Within r2SCAN meta-GGA, CrP2Se6 (R3, no. 146) is found to have a volumetric mass density of 4.19 g cm⁻³, an energy relative to competing phases of 24 meV/atom, an atomization energy per atom of 3.11 eV atom⁻¹ and an electronic density of states at the Fermi level N(EF) of 0.38 per eV per atom. B20 TcSi was studied in anisotropic Eliashberg theory in r2SCAN, where its superconducting transition temperature from anisotropic Eliashberg theory in r2SCAN, including any correction for spin-orbit coupling equals 3.0 K. SnBeAg2Se4 (I-4, no. 82) (temperature: 300, grain: 20) was studied in Boltzmann equation in r2SCAN+rVV10, where its orientation-averaged phonon thermal conductivity at 300 K from r²SCAN Boltzmann transport calculations equals 0.67 W/(m·K), its worst-direction phonon thermal conductivity kph at 300 K (Boltzmann transport, r2SCAN) equals 0.58 W/(m·K), its lattice thermal conductivity anisotropy ratio κ_max/κ_min at 300 K (BTE, r2SCAN) equals 1.25, its mean phonon Γ/ω at 300 K (r2SCAN BTE) equals 4.80 %, its fractional contribution of intermode tunnelling to κph at T = 300 K from the phonon Boltzmann equation in r2SCAN equals 17.00 % and its average lattice thermal conductivity at 300 K for a grain size of 20 nm (r2SCAN+rVV10) equals 0.464 W/(m·K). Within HSE06 hybrid DFT, Ti4K2O9 (C2/m, no. 12) is found to have a calculated band gap Eg of 4.92 eV. Measurements on Ti4K2O9 (C2/m) find a band gap of 3.54 eV (optical absorption edge). Ca2Rh12Sb7 (P-6) was studied in r2SCAN meta-GGA, where its intermediate-to-maximum principal plasma frequency ratio equals 0.83, its solar absorptance of a flat surface equals 45 %, its visible light transmittance of a film 10 nm thick equals 25 %, its negative of the ratio of the real to the imaginary part of the permittivity at 633 nm equals 0.02, its optical reflectivity at a wavelength of 633 nm equals 55 % and its reflectance contrast between polarisations at 633 nm equals 5 points. Within r2SCAN meta-GGA, NiTbGe (Pnma, no. 62) is found to have a volumetric mass density of 9.08 g cm⁻³, an energy relative to competing phases of -34 meV/atom and an electronic density of states at the Fermi level N(EF) of 0.59 per eV per atom. Zn4CdS5 (P3m1, no. 156) was studied in r2SCAN meta-GGA, where its K0 equals 73 GPa. Within Boltzmann equation in r2SCAN, with Li's mass set to 72, LiAlSe2 (Pna21) (temperature: 300, mass of: Li, mass: 72.0) is found to have a wave-like tunneling fraction of the lattice thermal conductivity at 300 K from the Boltzmann transport equation in r2SCAN with the mass of one element altered of 4.00 %, a Γ_4ph/Γ_total of heat-carrying phonons at 300 K (r2SCAN, BTE, mass of one element changed) of 11.0 %, a phonon MFP at 50% κL accumulation at 300 K from the r2SCAN BTE with the atomic mass of one element modified of 114.2 nm, a r2SCAN phonon thermal conductivity in the a direction at 300 K from Boltzmann transport theory with one element's mass artificially altered of 3.73 W/(m·K), a κl,b (300 K, BTE, r2SCAN, mass substitution on one element) of 3.89 W/(m·K) and a c-axis lattice thermal conductivity at 300 K from the Boltzmann transport equation in r2SCAN with the atomic mass of one element altered of 4.06 W/(m·K). TaCrO4 (I41md, no. 109) was studied in r2SCAN meta-GGA, where its K0 equals 235 GPa. Experimentally, TaCrO4 (alloy, P42/mnm) has a bulk modulus of 181 GPa. KAlTe2 (I4/mcm) was studied in r2SCAN+rVV10, where its volumetric mass density equals 4.21 g cm⁻³, its energy relative to competing phases equals -84 meV/atom and its atomization energy per atom equals 3.37 eV atom⁻¹. Within HSE06 hybrid DFT, In2Ag2SeS3 (C2, no. 5) (temperature: 300) is found to have a HSE06 BTE lattice thermal conductivity κL in the best-conducting direction at 300 K of 1.76 W/(m·K), an average isotopically pure lattice thermal conductivity at 300 K (BTE, HSE06) of 1.52 W/(m·K), a relative contribution of four-phonon processes to the scattering of heat-carrying modes at 300 K, from the Boltzmann transport equation with HSE06 of 25.9 %, a mean free path above which phonons carry half of the heat at 300 K (Boltzmann transport, HSE06) of 72.3 nm, an a-axis lattice thermal conductivity at 300 K (BTE, HSE06) of 1.52 W/(m·K) and a lattice thermal conductivity κb at 300 K from HSE06 BTE calculations of 1.31 W/(m·K). Sn5O6 (P21/c, no. 14) was studied in r2SCAN+rVV10, where its conduction-band density of states effective mass equals 1.17 mₑ, its hole DOS mass equals 1.74 mₑ, its smallest splitting between the lowest and next conduction bands near the conduction band minimum equals 0.06 eV, its electron effective mass in the lightest direction equals 0.30 mₑ, its m*e along the heaviest axis equals 1.50 mₑ and its energy separation between the CBM and the opposite-spin conduction band edge equals 0.00 eV. Within r2SCAN meta-GGA, the (10-14) surface plane of GaMg2SbO6 (R3, no. 146) (remark: may be polar) is found to have a surface energy γ of 1.68 J/m2. Within PBE0, K2B4O7 (P-1, no. 2) (remark: without LO-TO splitting) is found to have a top zone-centre optical mode of 1472 cm^-1. AlBaBO4 (R3, no. 146) was studied in r2SCAN meta-GGA, where its average volume per atom equals 13.5 A^3/atom. Within r2SCAN meta-GGA, tetragonal Y2Ge2O7 is found to have a K0 of 147 GPa. CaHgZn2S4 (I-42m) was studied in r2SCAN meta-GGA, where its formation enthalpy equals -1.04 eV atom⁻¹. Within r2SCAN+U, CoMn2O4 (I41/amd) (remark: without LO-TO splitting) is found to have a top zone-centre optical mode of 662 cm^-1. The (210) surface plane of HfGe (Pnma, no. 62) was studied in r2SCAN meta-GGA, where its surface energy γ equals 1.16 J/m2. Within r2SCAN+U, with PBEsol+U's ε∞, Fe5(PO4)4 (P-1) is found to have a highest zone-centre phonon wavenumber with the longitudinal-optical (LO) correction of 1224 cm^-1. Within r2SCAN meta-GGA, Y3BaF11 (P-1, no. 2) is found to have a volumetric mass density of 5.02 g cm⁻³, an energy relative to competing phases of 48 meV/atom and an atomization energy per atom of 6.00 eV atom⁻¹. Within r2SCAN+U, FeAlTiO5 (Cmc21) is found to have a max. atomic moment of 3.90 Bohr magnetons and a FM stabilisation energy against the most favourable competing order of -70 meV per magnetic atom. Within r2SCAN meta-GGA, Sc2AsSe (P63/mmc, no. 194) is found to have an average volume per atom of 20.6 A^3/atom. Within r2SCAN meta-GGA, Rh3Zn4 (R-3) is found to have an average volume per atom of 13.3 A^3/atom. Ba2GeTe2Se2 (P21/m, no. 11) was studied in r2SCAN+rVV10, where its formation enthalpy equals -1.45 eV atom⁻¹. The (101) surface plane of Sn2Mg2As3P (C2, no. 5) was studied in r2SCAN+rVV10, where its surface energy γ equals 0.83 J/m2. Within r2SCAN+rVV10, the (0001) surface of TbAl2Ge2 (P-3m1) is found to have a surface energy γ of 0.97 J/m2. orthorhombic InAgS2 (temperature: 600, bands: hse06, carriers: electrons, doping: 19) was studied in perturbation theory (r2SCAN), where its optical dielectric constant (AMSET input) equals 6.4. Zn4Se3S (P-43m) was studied in HSE06 hybrid DFT, where its calculated smallest direct band-gap energy Eg,dir equals 2.59 eV and its calculated Eg (with SOC) equals 2.47 eV. Within r2SCAN0, Ga4CaO7 (C2/c, no. 15) (remark: without LO-TO splitting) is found to have a top zone-centre optical mode of 840 cm^-1. UCa2BaN4 (Fmm2, no. 42) was studied in r2SCAN meta-GGA, where its formation enthalpy equals -1.29 eV atom⁻¹. Within HSE06 hybrid DFT, KZn4Sb3O12 (R3) is found to have a formation enthalpy of -1.55 eV atom⁻¹.